Computed values

monoclinic ordered Si0.5Ge0.5S2 (P21, no. 4) / MACE-MPA-0 (machine-learned potential) / volume: 25.1 Å³ per atom
RbZnScN2 (P-4m2) / r²SCAN / mean electron mass: 0.30 electron masses
rhombohedral ordered Ga1.5Al0.5O3 (R3, no. 146), (0001) biaxial strain, ε = +1.5% / GGA-PBE / volume: 10.0 Å³ per atom
trigonal ordered Cd0.5Zn0.5S0.5Se0.5 (P3m1, no. 156) / PET-OMat-S (machine-learned potential) / volume: 24.9 Å³ per atom
rhombohedral Fe3Hf (R-3m, no. 166) / PET-OMat-S (machine-learned potential) (remark: without LO-TO splitting) / top optical phonon: 247 cm⁻¹
hexagonal CoNbSe4 (P-6m2, no. 187) / GGA-PBE / density of states within about 0.2 eV of the Fermi level: 0.782 states/eV per atom
tetragonal ordered AlAs0.5Sb0.5 (P4/mmm, no. 123) / r²SCAN (remark: without LO-TO splitting) / top optical phonon: 276 cm⁻¹
cubic GdPd3 (Pm-3m, no. 221), (110) biaxial strain, ε = +1.6% / r²SCAN / net moment: 1.81 μB per atom [measured: unstrained GdPd3 (cubic AuCu3 type, Pm-3m): saturation moment per atom = 1.75 μB (1.8 K, isothermal magnetisation)]
trigonal C2SiV (P3m1, no. 156), ferromagnetic (10-10) planes stacked antiferromagnetically / GGA-PBE / net moment: 0.00 μB per atom
L10 AuCu (P4/mmm), +2% biaxial strain in the (001) plane / GGA-PBE / volume: 15.1 Å³ per atom [measured: unstrained AuCu (P4/mmm): volume = 14.39 Å³/atom (diffraction)]
monoclinic Ag4CO6Si (C2, no. 5) / GGA-PBE / density: 4.835 g/cm³ / mean distance to the nearest neighbour: 1.687 Å / lattice constant a: 6.901 Å / lattice constant b: 10.12 Å / lattice constant c: 6.456 Å / β of the conventional cell: 120.2 °
hexagonal InNi2 (P63/mmc, no. 194) / GGA-PBE / lattice constant a: 4.310 Å / lattice constant c: 5.248 Å / density: 9.133 g/cm³ / mean distance to the nearest neighbour: 2.534 Å [measured: a = 4.18, c = 5.13 Å (B82)]
ZrTaC2 (Pmm2), -2.25% biaxial strain in the (001) plane / GGA-PBEsol / lattice constant a: 3.145 Å / lattice constant b: 4.435 Å / lattice constant c: 9.800 Å / density: 10.80 g/cm³ / mean distance to the nearest neighbour: 2.218 Å / shortest distance from C to its first shell of neighbours: 2.218 Å
trigonal ordered Hf0.5Ti0.5SiC2 (P3m1, no. 156), (0001) biaxial strain, ε = -3% / GW (G0W0@PBE) / calculated band gap: 1.39 eV
orthorhombic LaNaO6Zr2 (Imm2, no. 44), uniaxial ε_[010] = +2%, ε⊥ = 0 / GGA-PBEsol (remark: without LO-TO splitting) / top optical phonon: 769 cm⁻¹
orthorhombic Fe3Ni5Pt4 (Pmmm, no. 47) / DFT-LDA / net moment: 1.12 μB per atom
monoclinic AgW3 (P2/m, no. 10) / GGA-PBE / lattice constant a: 5.353 Å / lattice constant b: 4.501 Å / lattice constant c: 5.606 Å / density: 16.65 g/cm³ / mean distance to the nearest neighbour: 2.681 Å / β of the conventional cell: 103.1 °
cubic nickel monosilicide (Fm-3m, no. 225) / MACE-MPA-0 (machine-learned potential) / volume: 13.2 Å³ per atom [measured: NiSi (Pnma): volume = 12.15 Å³/atom (diffraction)]
tetragonal BaCuFeO5Y (P4mm, no. 99), +1.5% strain applied along the [001] axis / DFT-LDA / mean transverse strain: -0.214 %
aluminum phosphate tridymite (P63mc, no. 186) / PBE+D3(BJ) / mean electron mass: 0.60 electron masses
tetragonal ordered Ba0.5Sr0.5ZrO3 (P4/mmm, no. 123), (001) biaxial strain, ε = -0.75% / HSE06@PBE / calculated band gap: 5.13 eV
hexagonal AlC4SiTa6 (P-6m2, no. 187) / optB88-vdW / density of states within about 0.4 eV of the Fermi level: 0.338 states/eV per atom
rhombohedral ordered Ge0.125Si0.875 (R3m, no. 160), (0001) biaxial strain, ε = -0.75% / GGA-PBEsol / volume: 20.1 Å³ per atom
HgHfNSb (P3m1) / PET-MAD-S 1.6 (machine-learned potential) / lowest optical phonon at the zone centre (negative if imaginary): 32.89 cm⁻¹
RhPtAl2 (P4/mmm) / GGA-PBEsol / lattice constant a: 3.091 Å / lattice constant c: 5.751 Å / density: 10.63 g/cm³ / mean distance to the nearest neighbour: 2.606 Å
tetragonal ordered CsSnCl1.5Br1.5 (P-4m2, no. 115), +3.6% strain applied along the [100] axis / DFT-LDA / energy relative to the unstrained cell: 5.773 meV/atom / uniaxial stress, positive in tension: 1.598 GPa
trigonal Ba3Hf2O9Ti (P-3m1, no. 164) / PW91 / calculated smallest direct gap: 2.763 eV
tetragonal AlCuPt (I4mm, no. 107) / PET-OMat-S (machine-learned potential) / lowest optical phonon at the zone centre (negative if imaginary): 138.8 cm⁻¹
CuAu-type BiNa / GGA-PBE / density of states within about 0.2 eV of the Fermi level: 0.350 states/eV per atom / mean Fermi velocity: 11.25 10⁵ m/s
Be2ZnF6 (C222), +2.4% biaxial strain in the (001) plane / TPSS / mean electron mass: 0.80 electron masses
tetragonal BaP2Pd2 (P4/mmm, no. 123), at the lattice parameters of BaPd2As2 / GGA-PBE / density of states within about 0.2 eV of the Fermi level: 0.270 states/eV per atom
delta′-Al3Li (Pm-3m, no. 221), sheared by +6.75% between the [001] and [110] axes / rev-vdW-DF2 / density of states within about 0.2 eV of the Fermi level: 0.323 states/eV per atom / energy relative to the unstrained cell: 9.231 meV/atom / shear stress: 2.779 GPa